Calculated properties

r2SCAN gives ZnIr2Fe in R-3m, rhombohedral (all spins aligned parallel) (remark: doubtful) a cell volume per atom of 13.6 A^3/atom. r2SCAN-L predicts that Bi3Pd8Sr4Sb in Fmm2, orthorhombic (biaxially strained by +1.5% in the (010) plane) has a D(E) averaged from about 0.4 eV below to about 0.4 eV above EF of 0.463 states/eV per atom. PBEsol predicts that Pt3AgCu4 in Pmm2 (-3% uniaxial strain along [010]) has a cell volume per atom of 13.5 A^3/atom. LDA gives GaPdMn2N in P4/mmm (remark: not the ground state) a formation energy from the elements of -0.24 eV/atom. HSE06 gives Hg2Cd3Te5 in R3m a calculated band-gap energy of 0.70 eV. r2SCANh predicts that ErAsO4 in I41/a, tetragonal has a calculated band-gap energy of 5.08 eV. r2SCAN predicts that M'-TaLuO4 (biaxially strained by -0.75% in the (010) plane) has a unit cell dimension a of 5.030 Å, a b of 5.471 Å, a lattice parameter c of 5.212 Å, a calculated density of 9.780 g cm⁻³, a mean NN distance of 1.966 Å and a minimum distance from O to its nearest neighbors of 1.872 Å. In experiments on TaLuO4 (M'-type fergusonite, P2/a, P2/c), a = 5.237, b = 5.424, c = 5.058 Å (ceramic, P2/a setting, powder XRD, on the paper's own axes). In experiments on unstrained TaLuO4 (phase not stated), the density is 9.75 g/cm³. rev-vdW-DF2 gives Sc8Se3 in R-3m a formation energy from the elements of -0.80 eV/atom. revPBE0 predicts that TaKSe2 in P63/mmc, hexagonal has a cell volume per atom of 22.7 A^3/atom. MACE-MPA-0 (machine-learned potential) gives FeNi6Zn in P4/mmm (remark: without LO-TO splitting) a maximum zone-center phonon frequency (no LO-TO splitting) of 266 cm-1. HSE06 predicts that scheelite-type BaMoO4 in I41/a has a unit cell dimension a of 5.622 Å, a lattice parameter c of 12.78 Å, a calculated density of 4.887 g cm⁻³, a mean NN distance of 1.928 Å, a minimum distance from O to its nearest neighbors of 1.762 Å and a maximum first-shell O–neighbour separation r_max of 1.762 Å. In experiments on it, a = 5.56, c = 12.76 Å (scheelite) and the density is 4.975 g/cm³ (298 K). HSE06+BSE predicts that BiMgRbCl6 in P312, trigonal (external pressure of 3 GPa) has an EB of the lowest-lying direct exciton of 0.893 eV, an energy of the lowest optically active exciton of 4.101 eV, an energy at which optical absorption first reaches 10 per micrometre of 3.973 eV, a spectral reflectance at 589 nm of 11.36 % and a n(589 nm) of 2.017. PBEsol gives InCuAg2 in P3m1, trigonal (external pressure of 4 GPa) a cell volume per atom of 16.3 A^3/atom. LDA predicts that Mn2Hg2STe3 in Pmmm, orthorhombic has a magnetic moment per atom of 1.19 μB per atom. rVV10 predicts that C18H15ClF3NO in P1, triclinic (remark: doubtful: the cell isn't fully relaxed) has a formation energy from the elements of -0.33 eV/atom. r2SCAN+D3(BJ) gives VWTa2S8 in Imm2, orthorhombic (external pressure of 1.5 GPa) a maximum first-shell W–neighbour separation r_max of 2.408 Å and a volume change of -2.871 %.